tetragonal ordered Sn0.125Si0.875 (space group I-42m, #121) was studied in GFN1-xTB (tight binding), where its elastic constant C44 equals 51.03 GPa, its VRH Poisson's ratio equals 0.297, its hardness (Vickers, empirical estimate) equals 6.107 GPa, its longitudinal sound speed in the polycrystalline material equals 7.002 km s⁻¹, its aggregate shear-wave velocity VS equals 3.763 km s⁻¹ and its Debye temperature from elastic constants equals 440.4 K.
AgCsF3 perovskite (space group I4/mcm, #140) (ε_[110] = +1.5%, uniaxial) was studied in PET-MAD-S 1.6 (machine-learned potential), where its elastic strain energy equals 0.307 meV/atom and its axial stress under uniaxial loading (tensile positive) equals 0.324 GPa.
Within PBE, a sheet of VO2 is found to have a nearest-neighbor distance averaged over all atoms of 1.945 Å, a thickness excluding van der Waals radii of 2.264 Å, a cell length a of 2.740 Å and a ⟨dNN⟩ (O site, 3-fold coordination) of 1.945 Å.
Within PBEsol, B2 AlSc is found to have a volume per atom of 18.7 A^3/atom.
tetragonal Ga2TlP3 (space group I-4m2, #119) was studied in LDA, where its volume per atom equals 21.8 A^3/atom.
Within SevenNet-0 (machine-learned potential), trigonal Zn2HgCdS4 (space group P3m1, #156) (remark: without LO-TO splitting) is found to have a maximum zone-center phonon frequency (no LO-TO splitting) of 297 1/cm.
HfSi4C5 (space group P3m1) (on the lattice of GeSi4C5) was studied in PBE, where its nearest-neighbor distance averaged over all atoms equals 1.880 Å and its ⟨dNN⟩ (Hf site, 4-fold coordination) equals 2.073 Å.
Within PBE, VN (space group P63/mmc) is found to have a volume per atom of 8.7 A^3/atom. Experiment gives VN (Fm-3m) a volume of 8.77 Å³/atom (diffraction).
tetragonal SnMgSe2 (space group P4mm, #99) was studied in r2SCAN (remark: doubtful: it includes the strain energy of another functional's geometry), where its ΔHf equals -0.65 eV atom⁻¹.
Within PBEsol+U+D3, trigonal GaInCu2O4 (space group P-3m1, #164) (+2% biaxial (10-10) strain at constant perpendicular cell length) is found to have a calculated minimum direct energy gap of 1.064 eV.
B2 CoHf (space group Pm-3m, #221) (under 12 GPa) was studied in PBE (remark: not the ground state; doubtful), where its net spin moment equals 0.00 μB per atom.
Within PET-OMat-S (machine-learned potential), monoclinic HgMg3S2Se2 (space group Cm, #8) (remark: without LO-TO splitting) is found to have a maximum zone-center phonon frequency (no LO-TO splitting) of 314 1/cm.